Calculated properties

Mn3Pd4In (I4/mmm), P = 8 GPa / r²SCAN (remark: not the ground state; doubtful: it relaxed to a cell whose proportions differ from the given one's by over 8%) / mean atomic volume 14.9 Å³ per atom
BaYRe4P4 (P4/mmm), P = 3 GPa / r²SCAN / mean atomic volume 18.1 Å³ per atom
Ta2SnO6 (C2/m) / GGA-PBEsol / mean atomic volume 14.4 Å³ per atom [observed: Ta2SnO6 (Cc): volume = 12.85 Å³/atom (diffraction)]
CH5NS2 (Pc), P = 4 GPa / r2SCAN+D3(BJ) / mean atomic volume 10.6 Å³ per atom
GaTaO4 (gallium tantalate) (P-421m) / GGA-PBEsol / mean atomic volume 10.9 Å³ per atom
La3CuZrS7 (P63) / PET-MAD-S 1.6 (machine-learned potential) (remark: doubtful) / mean atomic volume 24.0 Å³ per atom
Mg2CdZnTe4 (Cm), -1% uniaxial strain along [001] / MACE-MPA-0 (machine-learned potential) / mean atomic volume 33.9 Å³ per atom
Ca2CoBiO6 (C2/m) / r²SCAN / mean atomic volume 11.9 Å³ per atom
Pb5SnSe6 (P-3m1) / SG4 / mean atomic volume 27.8 Å³ per atom
AlInN2 (P3m1) / GGA-PBEsol / mean atomic volume 12.9 Å³ per atom
FeAg2 (Pnma) / EAM (force field) / mean atomic volume 15.6 Å³ per atom
Ge2Bi2S5 (P3m1), P3m1 order with 43% unlike pairs / r2SCAN+rVV10 / mean atomic volume 23.4 Å³ per atom
TiSi3NbC5 (P3m1), -1% uniaxial strain along [0001] / GAM / mean atomic volume 11.5 Å³ per atom
Ti7Mn2 (C2/m) / PET-OMat-S (machine-learned potential) / mean atomic volume 15.5 Å³ per atom
wurtzite-derived zinc titanium nitride / PET-OMat-S (machine-learned potential) / mean atomic volume 12.3 Å³ per atom
SrSi4O9 (P-6c2) / r²SCAN / mean atomic volume 11.9 Å³ per atom